Computed values

Task: estimate the r²SCANh result for AlGa5N5P [Cm, monoclinic].
Answer: calculated largest eigenvalue gap in the neighborhood of the Fermi level 0.795 eV and calculated highest occupied to lowest unoccupied eigenvalue gap 0.795 eV

Q: What does HSE06 give for ZnTe [P6_422, hexagonal]?
A: The calculated largest eigenvalue gap in the neighborhood of the Fermi level is 1.331 eV and the calculated highest occupied to lowest unoccupied eigenvalue gap is 1.331 eV.
In experiments on ZnTe (phase not stated), the band gap is 2.26 eV (300 K, direct; zincblende and wurtzite not distinguished).

Task: estimate the GW (G0W0 from r²SCAN) result for CsMg4Bi3 [P4/mmm].
Answer: calculated largest eigenvalue gap in the neighborhood of the Fermi level 1.052 eV and calculated highest occupied to lowest unoccupied eigenvalue gap 1.052 eV

Q: What does SCAN+rVV10 give for Sb substituting for Se (site 1 of 2) in a sheet of ReSeTe (1 in 12)?
A: The calculated largest eigenvalue gap in the neighborhood of the Fermi level is 0.931 eV and the calculated highest occupied to lowest unoccupied eigenvalue gap is 0.000 eV.

Task: estimate the r²SCAN result for Pb3Mg2S5 [C2/m, monoclinic].
Answer: calculated largest eigenvalue gap in the neighborhood of the Fermi level 0.525 eV and calculated highest occupied to lowest unoccupied eigenvalue gap 0.525 eV

Q: What does GAM give for CaMn2NAs [Cmcm]?
A: The calculated largest eigenvalue gap in the neighborhood of the Fermi level is 0.420 eV and the calculated highest occupied to lowest unoccupied eigenvalue gap is 0.420 eV.

Task: estimate the M08-SO result for Bi substituting for Ca in orthorhombic CaTiO3 [Pnma] (12.5% Bi).
Answer: calculated largest eigenvalue gap in the neighborhood of the Fermi level 4.829 eV and calculated highest occupied to lowest unoccupied eigenvalue gap 0.000 eV
As measured, undoped CaTiO3 (Pnma) has a band gap of 3.5 eV (approximate value).

Q: What does HSE06 give for a neutral oxygen vacancy defect (Vac(O)) (3-fold site) in Pt3MnO6 [Cmmm, orthorhombic] (30 atoms per supercell) (remark: not the ground state; doubtful: the moment doesn't fit the electron count, so bands are partly filled on this k-mesh)?
A: The calculated largest eigenvalue gap in the neighborhood of the Fermi level is 0.590 eV, the calculated highest occupied to lowest unoccupied eigenvalue gap is 0.000 eV, the total spin moment ms of the cell is 14.5 μ_B and the maximum site-projected spin moment is 4.482 μ_B.

Q: What does DD-RSH-CAM give for a neutral sulfur vacancy defect (Vac(S)) (next to 1 Ga and 2 In) in GaInSTe [Pm, monoclinic] (32 atoms per supercell)?
A: The calculated largest eigenvalue gap in the neighborhood of the Fermi level is 0.838 eV and the calculated highest occupied to lowest unoccupied eigenvalue gap is 0.838 eV.

Q: What does HSE06 give for Al4Ga4PAs7 [R3, rhombohedral]?
A: The calculated largest eigenvalue gap in the neighborhood of the Fermi level is 0.578 eV and the calculated highest occupied to lowest unoccupied eigenvalue gap is 0.578 eV.

Task: estimate the HSE06 result for sulfur incorporated on the oxygen sublattice (S(O)) (site 1 of 3) in Sr2GeO4 [Ama2, orthorhombic] (1/24 substitution) (remark: doubtful: the cells may differ in a second way, such as a distortion that only some of them made, so their differences needn't come from the stated change).
Answer: calculated largest eigenvalue gap in the neighborhood of the Fermi level 4.664 eV and calculated highest occupied to lowest unoccupied eigenvalue gap 4.664 eV

Task: estimate the HSE06 result for arsenic incorporated on the tellurium sublattice (As(Te)) (site 2 of 3) in Ge7SSe3Te3 [Cm, monoclinic] (1/12 substitution).
Answer: calculated largest eigenvalue gap in the neighborhood of the Fermi level 0.602 eV and calculated highest occupied to lowest unoccupied eigenvalue gap 0.000 eV

Task: estimate the HSE06 result for a neutral magnesium vacancy defect (Vac(Mg)) in FeMgLiO3 [C2, monoclinic] (36 atoms per supercell).
Answer: calculated largest eigenvalue gap in the neighborhood of the Fermi level 1.491 eV, calculated highest occupied to lowest unoccupied eigenvalue gap 1.491 eV, total spin moment ms of the cell 2 μ_B and maximum site-projected spin moment 4.146 μ_B

Task: estimate the HSE06+D3(BJ) result for beryllium incorporated on the indium sublattice (Be(In)) (site 1 of 2) in γ-InSe (1/14 substitution).
Answer: calculated largest eigenvalue gap in the neighborhood of the Fermi level 0.587 eV and calculated highest occupied to lowest unoccupied eigenvalue gap 0.000 eV
When undoped InSe (layered bulk crystal, polytype not specified, R3m) is measured, the band gap is 1.35 eV (optical transmission).

Task: estimate the r²SCANh result for a neutral selenium vacancy defect (Vac(Se)) in BaSeS [Cmcm, orthorhombic] (30 atoms per supercell).
Answer: calculated largest eigenvalue gap in the neighborhood of the Fermi level 2.187 eV and calculated highest occupied to lowest unoccupied eigenvalue gap 2.187 eV

Task: estimate the DD-RSH-CAM result for a neutral tin vacancy defect (Vac(Sn)) (site 2 of 3) in Sn3In2S7 [P2_1/m, monoclinic] (48 atoms per supercell).
Answer: calculated largest eigenvalue gap in the neighborhood of the Fermi level 0.800 eV and calculated highest occupied to lowest unoccupied eigenvalue gap 0.800 eV

Task: estimate the PBE0-1/3 result for Hg substituting for Cd (site 2 of 2) in Cd2Zn3S5 [Cm] (1 in 6).
Answer: calculated largest eigenvalue gap in the neighborhood of the Fermi level 3.779 eV and calculated highest occupied to lowest unoccupied eigenvalue gap 3.779 eV

Q: What does evGW0@PBEsol give for Bi2CaO4 [C2/m, monoclinic]?
A: The calculated largest eigenvalue gap in the neighborhood of the Fermi level is 2.878 eV and the calculated highest occupied to lowest unoccupied eigenvalue gap is 2.878 eV.

Q: What does HSE06 give for bromine incorporated on the chlorine sublattice (Br(Cl)) in double perovskite TbNaCs2Cl6 (1/18 substitution) (remark: doubtful)?
A: The calculated largest eigenvalue gap in the neighborhood of the Fermi level is 5.962 eV.
Experiment gives TbNaCs2Cl6 (Fm-3m) an optical gap of 5.08 eV (nanostructure, UV-vis absorption).

Q: What does r²SCAN+rVV10 give for cadmium incorporated on the copper sublattice (Cd(Cu)) in ZrCuNaS3 [Cmcm, orthorhombic] (1/6 substitution)?
A: The calculated largest eigenvalue gap in the neighborhood of the Fermi level is 0.914 eV and the calculated highest occupied to lowest unoccupied eigenvalue gap is 0.000 eV.
Measurements on undoped ZrCuNaS3 (Cmcm) find a band gap of 1.4 eV (powder, diffuse reflectance).

Task: estimate the HSE06 result for ordered GaP0.125As0.875 [Fmm2, orthorhombic].
Answer: calculated largest eigenvalue gap in the neighborhood of the Fermi level 1.535 eV and calculated highest occupied to lowest unoccupied eigenvalue gap 1.535 eV

Task: estimate the HSE06 result for a neutral Al vacancy in Mg4AlNbO8 [F-43m] (56-atom cell).
Answer: calculated largest eigenvalue gap in the neighborhood of the Fermi level 2.601 eV, calculated highest occupied to lowest unoccupied eigenvalue gap 1.028 eV, total spin moment ms of the cell 3 μ_B and maximum site-projected spin moment 0.565 μ_B

Q: What does rVV10 give for SbAsTe3 [Pnma, orthorhombic]?
A: The calculated largest eigenvalue gap in the neighborhood of the Fermi level is 0.480 eV and the calculated highest occupied to lowest unoccupied eigenvalue gap is 0.480 eV.

Q: What does PBEsol give for AlBN2 [P3m1]?
A: The calculated largest eigenvalue gap in the neighborhood of the Fermi level is 4.041 eV and the calculated highest occupied to lowest unoccupied eigenvalue gap is 4.041 eV.